Simulation summary

hexagonal ordered Sc2CS0.5Se0.5 (space group P-6m2)
functional: DFT (LDA)
remark: doubtful: it includes the strain energy of another functional's geometry
formation energy: -1.38 eV atom⁻¹

hexagonal YInO3 (space group P63cm), lead-for-yttrium substitution (site 2 of 2), 1 in 6
functional: HLE17
calculated largest gap near EF: 1.471 eV
calculated E_gap (HOMO-LUMO): 0.340 eV
measured: undoped YInO3 (P63cm): band gap = 3.8 eV (powder, diffuse reflectance edge)

rhombohedral CuFeSb(11-20) surface (space group R3m), 8.1 Å film
functional: SOGGA
net magnetic moment μ: 0.85 Bohr magnetons per atom

orthorhombic Fe3PdNi4 (space group Pmma), ruthenium-for-iron substitution (site 3 of 3), 1 in 12
functional: DFT (LDA)
near-Fermi-level density of states (DOS, window half-width ≈ 0.4 eV): 0.993 states/eV per atom
electron spin polarization in an energy window around EF: -41.07 %
total magnetic moment per cell: 42.12 μ_B
largest on-site spin moment: 2.847 μ_B

orthorhombic CaPdAs2(001) surface (space group Cmcm), 9.3 Å film
functional: BLYP
workfunction: 3.75 eV

TiV5CrMo (space group Immm)
functional: hybrid DFT (HSE06)
calculated bandgap: 0.00 eV

CsCaBr3 (space group Cmcm), (110) surface, 12.4 Å film
functional: DFT-PBEsol
ionization energy: 6.36 eV

Ca3InNSb2 (space group Immm), neutral Sb-on-In antisite, 35-atom cell, from the pure elements
functional: OFR2
remark: doubtful: it includes the strain energy of another functional's geometry
energy of formation: 0.53 eV

trigonal ordered In0.25Al0.75As0.5Sb0.5(11-20) surface (space group P3m1), 6.4 Å film
functional: hybrid DFT (HSE06)
surface energy γ: 0.51 J/m2

1T-PdSe2(11-20) surface, 3.8 Å film
functional: r2SCAN+rVV10
near-Fermi-level density of states (DOS, window half-width ≈ 0.2 eV): 0.441 states/eV per atom

tetragonal NbW2Mo5 (space group I4/mmm), neutral molybdenum-on-niobium antisite, 32-atom cell, from the pure elements
functional: DFT-PBEsol
energy of formation: 0.44 eV

rhombohedral SrNi2V2O8 (space group R-3), sulfur-for-oxygen substitution (4-fold site), 1 in 32
functional: DFT (r2SCAN)
total magnetic moment per cell: 0.000 μ_B
largest on-site spin moment: 1.630 μ_B